DFT results

C₅HfNbTa₃ in I4mm, No. 107 (ε_biax = -0.75% in the (100) plane) was studied in DFT (PBEsol), where its volume equals 11.1 Å³ per atom. AuIn4 in Ccce (+2% biaxial strain in the (010) plane) was studied in vdW-DF2, where its volume equals 32.1 Å³ per atom. Within PET-MAD-S 1.6 (machine-learned potential), cadmium gallate spinel (uniaxially strained by +2% along [110]) is found to have a volume of 11.5 Å³ per atom. Ti in Im-3m was studied in optB86b-vdW, where its volume equals 16.7 Å³ per atom. When it is measured, the volume is 17.68 Å³/atom (298 K, diffraction). Within DFT (PBEsol), lutetium scandate (LuScO₃) in P3m1, No. 156 is found to have a volume of 11.7 Å³ per atom. SSeZr in P6₃mc, No. 186 was studied in PBE+D3(BJ), where its volume equals 22.9 Å³ per atom. ScTaPb2Ge2 in C2 was studied in CHGNet 0.3.0 (machine-learned potential), where its volume equals 21.9 Å³ per atom. Pd in Fm-3m was studied in DFT (PBEsol), where its volume equals 14.5 Å³ per atom. As measured, Pd (Fm-3m) has a volume of 14.75 Å³/atom (diffraction). CHf₂Si in Pmmn, No. 59 (under 3 GPa pressure) was studied in r2SCAN+SOC, where its volume equals 15.3 Å³ per atom. ordered Ga₀.₇₅Al₀.₂₅N in Cm, No. 8 was studied in PET-OMAD-S (machine-learned potential), where its volume equals 11.2 Å³ per atom. Within SevenNet-l3i5 (machine-learned potential), Cd₃Y in Fm-3m, No. 225 (under 3 GPa pressure) is found to have a volume of 22.3 Å³ per atom. Experiment gives Cd3Y (Fm-3m) at ambient pressure a volume of 25.45 Å³/atom (diffraction). Mn₃S₂Se in I-4m2, No. 119 was studied in PET-OMat-S (machine-learned potential) (remark: not the ground state), where its volume equals 23.7 Å³ per atom. InN₃Sc₂ in C2/m, No. 12 (C2/m ordering, 39% unlike pairs) was studied in SevenNet-l3i5 (machine-learned potential), where its volume equals 12.1 Å³ per atom. Al₄O₅ in Cmcm, No. 63 (under 2.5 GPa pressure) was studied in DFT (PBEsol), where its volume equals 10.1 Å³ per atom. AlB2P3 in P-6m2 was studied in PBE+D3(BJ), where its volume equals 15.4 Å³ per atom. Within CHGNet 0.3.0+D3(BJ) (machine-learned potential), AlGa₂N₃ in P3m1, No. 156 is found to have a volume of 11.1 Å³ per atom. Within rigid-ion Morse (force field), MgZn3O4 in I-42m (-3% biaxial strain in the (100) plane) is found to have a volume of 11.6 Å³ per atom. ordered MoS₀.₅Se₁.₅ in P3m1, No. 156 was studied in DFT-LDA, where its volume equals 18.9 Å³ per atom. AgAu₂Pd in F-43m, No. 216 was studied in DFT (PBEsol), where its volume equals 16.3 Å³ per atom. Within Stillinger-Weber (force field), Hg₃SeTe₂ in C222, No. 21 is found to have a volume of 29.6 Å³ per atom. Within MACE-MPA-0 (machine-learned potential), Al₂As₃Bi₂Ga₃ in R3m, No. 160 is found to have a volume of 27.6 Å³ per atom. Cs2Fe3ZrF12 in R-3m was studied in DFT (PBE), where its volume equals 18.1 Å³ per atom. Al₄AsP₂Sb in Pmm2, No. 25 was studied in DFT-LDA, where its volume equals 22.5 Å³ per atom. CdZnO2 in P3m1 (+1.5% biaxial strain in the (0001) plane) was studied in PET-OMat-S+D3(BJ) (machine-learned potential), where its volume equals 14.5 Å³ per atom.